{"compound": "SrCaF2", "space_group": "R-3m", "method": "r²SCAN", "softest optical mode frequency at q = 0 (negative if unstable) [1/cm]": 118.8}
{"compound": "Ba1 N2 Ti1", "space_group": "No. 122", "method": "SOGGA", "calculated direct gap Eg,dir [eV]": 1.824}
{"compound": "Al1 Zr1", "space_group": "No. 129", "system": "at the lattice parameters of MgZr", "method": "LAK", "remark": "doubtful: it relaxed to a cell whose proportions differ from the given one's by over 8%", "electronic DOS in a window of about ±0.2 eV centered on the Fermi energy [states/eV per atom]": 0.950, "mean Fermi velocity ⟨vF⟩ [10⁵ m/s]": 3.008}
{"compound": "La6 Mn1 N2 Zn1", "space_group": "No. 139", "method": "vdW-DF2", "magnetization M [Bohr magnetons per atom]": 0.33}
{"compound": "Hf1 N3 Ta1 V1", "space_group": "No. 174", "method": "GGA-PBEsol", "electronic DOS in a window of about ±0.2 eV centered on the Fermi energy [states/eV per atom]": 0.345, "G_Hill [GPa]": 156.5, "Young's modulus (Voigt–Reuss–Hill average) [GPa]": 395.6, "elastic stiffness c11 [GPa]": 483.4, "elastic stiffness c12 [GPa]": 206.4, "elastic stiffness c13 [GPa]": 125.3}
{"compound": "Ca1 F2", "space_group": "No. 225", "system": "+1.12% shear, axes [001] and [110]", "method": "SCAN", "calculated direct gap Eg,dir [eV]": 8.177, "experiment": "unstrained Ca1 F2 (Fm-3m): smallest direct gap = 12.1 eV (far-UV reflectance)"}
{"compound": "Rh3Cu6InSn2", "space_group": "C2/m", "system": "+3% shear strain between [010] and [100]", "method": "r²SCAN", "electronic DOS in a window of about ±0.4 eV centered on the Fermi energy [states/eV per atom]": 0.359, "total energy per atom referenced to zero strain [meV/atom]": 2.723, "shear component of the stress tensor [GPa]": 2.062}
{"compound": "beta-HgS", "space_group": "No. 216", "method": "N12-SX", "calculated band gap [eV]": 0.38, "experiment": "HgS (F-43m): optical gap = 0.54 eV (film, absorption edge from transmission and reflection)"}
{"compound": "Ir1 Pt1 Si1", "space_group": "No. 216", "method": "vdW-DF3-opt2", "bulk elastic modulus [GPa]": 245}
{"compound": "Sc1 Zn1 Zr4", "space_group": "No. 65", "system": "at the lattice parameters of ScZr4Mg", "method": "GGA-PBEsol", "electronic DOS in a window of about ±0.2 eV centered on the Fermi energy [states/eV per atom]": 1.193}
{"compound": "Hf2TiSSe5", "space_group": "Cm", "system": "at 1.5 GPa", "method": "r2SCAN+D3(BJ)", "longest Se–X distance (X = first-shell neighbor) [angstrom]": 2.662, "(V − V0)/V0 [%]": -4.122}
{"compound": "B1 Cd2", "space_group": "No. 164", "method": "PBEsol+D3", "remark": "doubtful: it includes the strain energy of another functional's geometry", "ΔHf [eV/atom]": 0.26}
{"compound": "NaAg2Cl3", "space_group": "I4/mmm", "method": "HSEsol", "mean atomic volume [Å³/atom]": 20.8}
{"compound": "Hf2 N1 Zn1", "space_group": "No. 166", "method": "GGA-PBEsol", "directionally averaged resistivity–mean free path product [10⁻¹⁶ Ω m²]": 14.69, "(ρλ)_ab [10⁻¹⁶ Ω m²]": 13.03, "ρ0 × λ (∥ c) [10⁻¹⁶ Ω m²]": 19.72, "polycrystalline Poisson's ratio ν (Hill average)": 0.255, "vL (polycrystal) [km/s]": 4.775, "speed of sound (shear waves, polycrystal) [km/s]": 2.737}
{"compound": "Ba2 Hf1 Rh2 Sb4 Ti1", "space_group": "No. 21", "method": "GGA-PBEsol", "bulk elastic modulus [GPa]": 63}
{"compound": "BeZnSeTe", "space_group": "R3m", "system": "+3% uniaxial strain along [1-100]", "method": "r²SCAN", "unit-cell edge length a [angstrom]": 4.091, "unit cell dimension c [angstrom]": 19.45, "density [g/cm^3]": 5.064, "⟨dNN⟩ [angstrom]": 2.346, "shortest Se nearest-neighbour distance [angstrom]": 2.222, "longest Se–X distance (X = first-shell neighbor) [angstrom]": 2.490}